Within HSE06+D3, monoclinic C$_2$H$_4$N$_2$Te$_2$ (P2$_1$/c) is found to have a volume per atom of 16.5 Å³ per atom. Within r2SCAN, trigonal MgCdHg$_2$Se$_4$ (P3m1) (P3m1 order with 40% unlike pairs) is found to have a volume per atom of 28.6 Å³ per atom. Within PBEsol, rhombohedral NiCu$_6$ (R$\bar{3}$) is found to have a volume per atom of 11.1 Å³ per atom. hexagonal Sc$_6$CoSe$_2$ (P$\bar{6}$2m) was studied in SevenNet-0 (machine-learned potential), where its volume per atom equals 19.6 Å³ per atom. Within HSE06, tetragonal Pd$_2$CuSn (P4/mmm) (at 2 GPa) is found to have a volume per atom of 15.2 Å³ per atom. Sc3FeGa3Ge2 (P-62m) (-1% biaxial strain in the (10-10) plane) was studied in PBEsol, where its volume per atom equals 16.4 Å³ per atom. Within HSE06+D3, C10H8N2S2 (P21/c) (at 1.5 GPa) is found to have a volume per atom of 9.9 Å³ per atom. In experiments on C10H8N2S2 (P21/c) at ambient pressure, the volume is 10.94 Å³/atom (153 K, diffraction). Within PET-OMat-S (machine-learned potential), orthorhombic ZnPt$_4$Ni$_2$Pd$_2$ (Imm2) is found to have a volume per atom of 14.3 Å³ per atom. cubic TaAg$_3$ (Fm$\bar{3}$m) was studied in PET-OMAD-S (machine-learned potential), where its volume per atom equals 16.6 Å³ per atom. rhombohedral Ga$_5$NAs$_3$Bi (R3m) was studied in PBEsol, where its volume per atom equals 21.9 Å³ per atom. monoclinic Sn$_2$Pb$_7$Si (Cm) was studied in r2SCAN, where its volume per atom equals 38.0 Å³ per atom. Within PBEsol, La2Ni2Au3 (C2/m) is found to have a volume per atom of 19.3 Å³ per atom. Within MACE-MPA-0 (machine-learned potential), orthorhombic HfV$_2$N (Cmc2$_1$) is found to have a volume per atom of 13.3 Å³ per atom. tetragonal Zr$_2$HgAl (P4/mmm) was studied in r2SCAN, where its volume per atom equals 20.1 Å³ per atom. Within PET-MAD-S 1.6+D3(BJ) (machine-learned potential), triclinic BaSrCaPbSe$_4$ (P1) is found to have a volume per atom of 30.1 Å³ per atom. trigonal Zr$_2$HfS$_2$Se$_4$ (P3m1) was studied in r2SCAN+rVV10, where its volume per atom equals 24.5 Å³ per atom.